Computed values

Compound & Symmetry & System & Functional & Remark & Result & experiment \\
\hline
La$_2$FeGaO$_6$ & R$\bar{3}$ & - & PBE & not the ground state & average volume per atom 12.3 Å³/atom & - \\
In$_2$SbBi & R3m & -1.6% equibiaxial strain in (0001) & PBE+D3(BJ) & - & average volume per atom 36.2 Å³/atom & - \\
anatase-type ZrO$_2$ & - & - & B3LYP & - & theoretical bandgap energy 5.89 eV & ZrO2 (phase not stated): band gap = 5.8 eV (indirect) \\
Rb$_5$Cl$_4$I & P4/mmm & - & r²SCANh & - & theoretical minimum direct energy gap 5.028 eV & - \\
SrCaZr2O6 & Cmmm & - & rigid-ion Morse (force field) & - & average volume per atom 13.7 Å³/atom & - \\
MoNbN2 & P4/mmm & - & r2SCAN & doubtful: it includes the strain energy of another functional's geometry & structural energy difference relative to the P$\bar{6}$m2 form 120.3 meV/atom & - \\
HfSnS$_3$Se & P3m1 & - & PBE0@PBE & - & theoretical bandgap energy 1.86 eV & - \\
TaFe$_3$ & Fm$\bar{3}$m & - & PBEsol & - & average volume per atom 12.4 Å³/atom & - \\
Co$_3$Pt$_3$Al$_2$ & Fmmm & AFM, alternating (001) planes & WC & - & DOS near E$_F$ (about ±0.4 eV) 1.136 states/eV per atom; maximum spin magnetic moment on a single atom 1.164 Bohr magnetons & - \\
Fe$_2$CoPd$_5$ & P4/mmm & - & WC & - & DOS near E$_F$ (about ±0.2 eV) 0.682 states/eV per atom; spin polarization near the Fermi level -54.18 %; maximum spin magnetic moment on a single atom 3.141 Bohr magnetons & - \\
MgPb$_2$S$_2$Se & Imm2 & +1% equibiaxial strain in (100) & HSE06 & - & theoretical minimum direct energy gap 1.719 eV & - \\
CdPbSSe & R3m & - & PET-MAD-S 1.6 (machine-learned potential) & - & ΔE$_f$ -0.69 eV atom⁻¹ & - \\
ScAlGa2N4 & R3m & +1.6% biaxial strain in the (0001) plane, other dimensions held & vdW-DF & - & elastic strain energy 8.014 meV/atom; mean in-plane stress (negative in compression) 7.484 GPa & - \\
Li2NbAsO6 & R3 & -1.5% uniaxial strain along [0001] & PBEsol & - & avg. transverse strain ε$_T$ 0.103 % & - \\
GaAlO$_3$ & Cm & -0.8% equibiaxial strain in (100) & PBEsol & - & theoretical bandgap energy 3.25 eV & GaAlO3 (alloy, R-3c): band gap = 6.45 eV (film, XPS energy-loss onset) \\
β-Sn3N4 & P63/m & -3% biaxial strain in the (0001) plane, other dimensions held & HSEsol & - & theoretical minimum direct energy gap 1.658 eV & unstrained Sn3N4 (γ, spinel, Fd-3m): band gap = 1.6 eV (direct, approximate) \\
Sc$_4$InN$_5$ & R$\bar{3}$m & - & SevenNet-0 (machine-learned potential) & - & average volume per atom 11.7 Å³/atom & - \\
NdLa & R-3m & -1.5% biaxial strain in the (0001) plane & PBEsol & - & DOS near E$_F$ (about ±0.2 eV) 7.562 states/eV per atom; average Fermi velocity 0.717 10⁵ m/s; spin polarization near the Fermi level 82.92 %; maximum spin magnetic moment on a single atom 3.512 Bohr magnetons & - \\
RuIr$_3$Si$_8$ & C2/m & - & PET-OMat-S (machine-learned potential) & without LO-TO splitting & highest Γ-point phonon frequency 364 cm-1 & - \\
GdAlO3 & R-3c & +1% uniaxial strain along [1-100] & rigid-ion Morse (force field) & doubtful: the cells may differ in a second way, such as a distortion that only some of them made, so their differences needn't come from the stated change & average volume per atom 10.8 Å³/atom & unstrained GdAlO3 (Pnma): volume = 10.38 Å³/atom (295 K, diffraction) \\
HfZr$_3$O$_8$ & I$\bar{4}$2m & -3.6% biaxial strain in (001), no Poisson relaxation & PBE & - & elastic strain energy 56.05 meV/atom; mean in-plane stress (negative in compression) -23.50 GPa & - \\
Sr2ZrTiO6 & Fm-3m & - & PBE & - & average volume per atom 13.3 Å³/atom & - \\
CuCdZn$_2$O$_4$ & Pm & - & MACE-MPA-0 (machine-learned potential) & without LO-TO splitting & highest Γ-point phonon frequency 484 cm-1 & - \\
wurtzite BeSe & - & +3% biaxial strain in (0001), no Poisson relaxation & r2SCAN & - & theoretical minimum direct energy gap 4.160 eV & unstrained BeSe (zincblende, F-43m): smallest direct gap = 5.5 eV (direct gap at zone centre) \\
AlTaO$_4$ & Pbcn & - & MACE-MPA-0 (machine-learned potential) & - & wavenumber of the lowest-lying optical phonon at the Brillouin zone centre (negative if imaginary) 82.33 cm-1 & - \\
PtP$_2$SnSe$_6$ & C2 & -0.5% uniaxial strain parallel to [001] & rev-vdW-DF2 & - & electron effective mass m* 0.54 m_0 & - \\
CuZnS2 & P3m1 & - & PBE & - & ΔE$_f$ -0.45 eV atom⁻¹ & - \\
NiAl & R$\bar{3}$m & same cell size and shape as NiPt & LDA & - & DOS near E$_F$ (about ±0.2 eV) 0.500 states/eV per atom; average Fermi velocity 5.263 10⁵ m/s; maximum spin magnetic moment on a single atom 0.000 Bohr magnetons & - \\
trigonal Ge3SSeTe & P3m1, No. 156 & - & PBE & doubtful: the gap is so narrow that the bands may be inverted & directionally averaged hole effective mass (harmonic mean) 0.107 m_0 & - \\
parascandolaite (KMgF$_3$) & - & +3% uniaxial strain parallel to [110] & PBEsol & without LO-TO splitting & highest Γ-point phonon frequency 488 cm-1 & unstrained KMgF3 (Pm-3m): highest zone-centre phonon = 456.7 cm⁻¹ (single crystal, infrared reflectivity at room temperature) \\
ZrSnS$_2$Se$_2$ & - & 2D form, in-plane strain: +0.5%, biaxial & PBE & - & mean nearest-neighbour distance 2.636 Å; out-of-plane distance between the outermost atoms 3.216 Å; shortest Zr–X distance (X in the first shell) 2.576 Å; longest Zr–neighbour distance in the first coordination sphere 2.781 Å & - \\
BiSbSeTe$_2$ & - & 2D form, in-plane strain: -1%, biaxial & PBE & - & CBM depth below vacuum 4.34 eV & - \\